Calculated properties

Q: What does SOGGA11 give for CrPt4Zn in P4/mmm (remark: not the ground state)?
A: The volume per atom is 14 Å³/atom.

Task: estimate the DFT (r2SCAN) result for Co$_2$PtAl$_5$ in I4/mmm, no. 139.
Answer: volume per atom 13 Å³/atom

Task: estimate the MACE-MPA-0 (machine-learned potential) result for CrMo$_2$WC$_4$ in Imm2, no. 44 (ordering with Imm2 symmetry, 67% of pairs unlike).
Answer: volume per atom 10 Å³/atom

Task: estimate the DFT (r2SCAN) result for CaSn2S3 in P-3m1 (at 1.5 GPa).
Answer: volume per atom 24 Å³/atom

Q: What does DFT (PBEsol) give for Cd5S2Se2Te in P1 (Cm order with 47% unlike pairs)?
A: The volume per atom is 22 Å³/atom.

Q: What does DFT (PBEsol) give for Pt7Ni in Fm-3m (-3% uniaxial strain along [111])?
A: The volume per atom is 14 Å³/atom.

Task: estimate the rev-vdW-DF2 result for AgSe2O5 in C2/c (-1.5% biaxial strain in the (001) plane).
Answer: volume per atom 15 Å³/atom

Q: What does DFT (PBEsol) give for Pt$_3$Sc$_2$Ca in P4/mmm, no. 123 (+3% strain applied along the [001] axis)?
A: The volume per atom is 19 Å³/atom.

Q: What does hybrid DFT (HSE06) give for InPt$_2$Y$_2$ in P4/mbm, no. 127 (under biaxial strain of +1.5% in the (001) plane)?
A: The volume per atom is 22 Å³/atom.

Q: What does PBEsol+U give for AlCrF$_6$ in P4/mmm, no. 123 (ferromagnetic alignment)?
A: The volume per atom is 13 Å³/atom.

Task: estimate the rev-vdW-DF2 result for PbS$_3$ in P2$_1$/m, no. 11 (under 3 GPa).
Answer: volume per atom 23 Å³/atom

When AgGaTe2 (I-42d) at ambient pressure is measured, the volume is 29.51 Å³/atom (diffraction).
Q: What does DFT (PBEsol) give for AgGaTe2 in I-42d (at 2 GPa)?
A: The volume per atom is 29 Å³/atom.

Task: estimate the CHGNet 0.3.0 (machine-learned potential) result for AlO in Imm2, no. 44 (remark: doubtful: it relaxed to a cell whose proportions differ from the given one's by over 8%).
Answer: volume per atom 15 Å³/atom

Task: estimate the hybrid DFT (HSE06) result for ZnPd$_3$Sr$_2$Ge$_4$ in P-4m2, no. 115 (-1% strain applied along the [001] axis).
Answer: volume per atom 20 Å³/atom

Experiment gives C2H8N6NiS2 (P21/c) a volume of 10.35 Å³/atom (293 K, diffraction).
Q: What does r2SCAN+rVV10 give for C$_2$H$_8$N$_6$NiS$_2$ in P2$_1$/c, no. 14?
A: The volume per atom is 10 Å³/atom.

Task: estimate the DFT (PBEsol) result for LuCs$_3$F$_6$ in Fm-3m, no. 225.
Answer: volume per atom 23 Å³/atom